1. SrTiCu [I4/mmm]: r2SCAN energy of formation -0.01 eV per atom
2. Mg11Ni2Mn7Ge10O40 [R-3m]: r2SCAN net moment 0.00 μB per atom
3. V$_{3}$(BO$_{3}$)$_{2}$ [Pnnm], double counting: following, bands: pbesol, kelvin: 600: PBEsol+DMFT at 600 K magnetic ions' share of the states at the poorer edge of the gap by DMFT, taken as 0 if there is no gap or a wide band sets it 68 %
4. Mg$_{3}$ScN$_{3}$ [I4$_{1}$32]: r2SCAN density 2.99 g/cm³, energy above competing phases 188 meV/atom, cohesive energy 4.45 eV/atom
5. Ru$_{2}$WO$_{6}$ [P$\bar{4}$2$_{1}$m]: r2SCAN calculated band gap 0.00 eV
6. copper peroxide [Pnnm]: r2SCAN+U volume 9.9 Å³ per atom [experiment: CuO2 (Fmmm): volume 18.93 Å³/atom (diffraction)]
7. ZrVGe$_{2}$ [P2$_{1}$/m]: r2SCAN volume 17.2 Å³ per atom
8. LiV$_{4}$O$_{4}$F [I4/m]: r2SCAN+U density 4.88 g/cm³
9. LaCu$_{3}$O$_{6}$ [P2$_{1}$/m]: r2SCAN energy of formation -1.40 eV per atom
10. Bi$_{2}$Cu$_{2}$O$_{5}$ [Iba2]: r2SCAN+rVV10 density 8.71 g/cm³, energy above competing phases 40 meV/atom, cohesive energy 4.15 eV/atom
11. Mg2CdBi2 [P-4m2]: r2SCAN energy of formation -0.16 eV per atom
12. vacancy-ordered double perovskite cesium hexachlorostannate [Fm$\bar{3}$m]: derived from r2SCAN and from the RPA on the volume (on r2SCAN's orbitals) shrinkage by the RPA 5.1 %
13. SrLa2CoO6 [Cmc21]: r2SCAN+U energy of formation -2.82 eV per atom
14. SiTe [Cmc21]: AMSET (on r2SCAN's bands) mobility of electrons in the cell 237.3 cm²/(V s), mobility of holes in the cell 71.1 cm²/(V s)
15. rhenium dinitride [C2/m]: r2SCAN shear modulus 238 GPa, Young's modulus 594 GPa
16. LuNiO$_{2}$ [P2$_{1}$/m]: r2SCANh volume 14.2 Å³ per atom